(010) As1 Nb1 P1 Ta1 surface (space group Imm2, no. 44), 6.8 Å film
functional: LDA
remark: doubtful
mean density of states in a window of roughly ±0.2 eV centred on E_F: 0.473 states/eV per atom

(110) rock salt MgSe surface, 9.7 Å film
functional: PBE
surface energy per unit area: 0.74 J/m2

iridium palladium silicide IrPdSi₂ (space group Pmn2₁, no. 31), (100) facet, 3.5 Å film
functional: SevenNet-0 (machine-learned potential)
surface energy per unit area: 1.16 J/m2

(11-20) wurtzite BN surface, 12.8 Å film
functional: RPBE
calculated direct band gap: 4.397 eV
expt.: BN (hexagonal layered, P63/mmc): smallest direct gap = 6.36 eV (film, 300 K, photocurrent excitation spectroscopy)

(001) intermetallic Co₃Al₄ surface (space group C2/m, no. 12), 13.5 Å film
functional: PBEsol
mean NN distance: 2.364 Å
height difference between the highest and lowest nuclei in the film: 11.89 Å
shortest nearest-neighbor distance: 2.330 Å

periclase (MgO), point defect V_O⁰, 32-atom cell, Mg-rich
functional: PBEsol
E_f: 1.25 eV

MoSeTe (space group R3m), sheet, 3 layers
functional: PBE+D3(BJ)
remark: doubtful
EA: 5.36 eV

Cd3 Se1 Te2 (space group P31m, no. 157)
functional: HSE06@PBE
calculated E_g: 1.11 eV

Ba1 O6 Sr1 Ti1 Zr1 (space group Pmmm, no. 47)
functional: PBE+U
volume: 13.9 A^3/atom

Ni4 O8 Si1 Ti1 (space group F-43m, no. 216)
functional: PBE
calculated E_g: 1.16 eV

zirconium nitride ZrN (space group I4/mmm, no. 139), point defect Hᵢ⁰, under -3% of biaxial strain in the (001) plane, 32-atom cell
functional: PBE
maximum atomic displacement in the host lattice: 0.134 Å

(110) W surface (space group Im-3m, no. 229), 9.0 Å film
functional: PBE
workfunction: 4.85 eV
expt.: work function = 5.1 eV (single crystal, (110) face, relative to W foil reference taken as 4.55 eV)